DFT results

α-silver vanadium trioxide (001) surface (C2/c), t_film = 10.6 Å
functional: DFT-HSE06
theoretical energy band gap: 3.39 eV

V2Se (P4/nmm)
functional: rVV10
theoretical energy band gap: 0.00 eV

rhombohedral dibismuth triselenide, substitutional antimony on the selenium site (SbSe) (3-fold site), 1/21 substitution
functional: r2SCAN+D3(BJ)
theoretical maximum gap around the Fermi energy: 0.391 eV
theoretical ε(lowest unoccupied) − ε(highest occupied): 0.000 eV
experiment: Bi2Se3 (layered, ambient-pressure phase, R-3m): band gap = 0.16 eV (optical)

InGa4AsSb4 (Cm), neutral arsenic-on-gallium antisite (AsGa) (site 4 of 4), relative to the pure elements, supercell of 30 atoms
functional: MACE-MPA-0 (machine-learned potential)
E_f: 1.10 eV

SrCa3Rh (001) surface (P-1), t_film = 14.1 Å
functional: DFT-HSE06
remark: doubtful: it includes the strain energy of another functional's geometry
specific surface energy: 0.44 J m⁻²

K2Pb2AsSb (P3m1), Bi substituting for Sb, 1 in 4
functional: DFT-HSE06
remark: doubtful: it includes the strain energy of another functional's geometry
ΔE_sub: 0.25 eV

Zn6S3Se2Te (P3m1), neutral zinc monovacancy (VZn) (site 6 of 6), 36 atoms per supercell
functional: DFT (LDA)
theoretical maximum gap around the Fermi energy: 0.897 eV
theoretical ε(lowest unoccupied) − ε(highest occupied): 0.000 eV

TiNb2C2 (C2/c), substitutional phosphorus on the carbon site (PC), 1/12 substitution
functional: SevenNet-0 (machine-learned potential)
ΔE_sub: 0.48 eV

MnCu2Zn6 (100) surface (C2/m), t_film = 10.5 Å
functional: r2SCAN+rVV10
remark: not the ground state
theoretical energy band gap: 0.00 eV

Cu2Al2SSe3 (C2), Co substituting for Cu, 25% Co
functional: r2SCAN+rVV10
total spin magnetic moment of the cell: 2 μB
maximum local spin moment: 1.827 μB

Ag2TlInS4 (I-4)
functional: DFT-r2SCAN
crystallographic density Dx: 5.478 g/cm³
⟨dNN⟩: 2.511 Å
unit cell dimension a: 5.909 Å
unit cell dimension c: 11.51 Å
mean nearest-neighbour (NN) distance of indium for a coordination number of 4: 2.484 Å
mean nearest-neighbour (NN) distance of thallium for a coordination number of 4: 2.564 Å

Zn3In (Cmcm)
functional: DFT-PBEsol
DOS within ~0.2 eV of EF: 0.297 states/eV per atom

SnZn2HgS4 (P-42m)
functional: N12
formation energy per atom: -0.36 eV/atom

Hf6Sb2As (P-62m), (10-10) surface, 6.5 Å film
functional: DFT-HSE06
theoretical energy band gap: 0.00 eV

BaPt2Ga2 (P4/nmm), neutral platinum monovacancy (VPt) (5-fold site), 30 atoms per supercell
functional: DFT-PBEsol
DOS within ~0.4 eV of EF: 0.542 states/eV per atom

Ti5Mo (P-1)
functional: HSEsol
theoretical energy band gap: 0.00 eV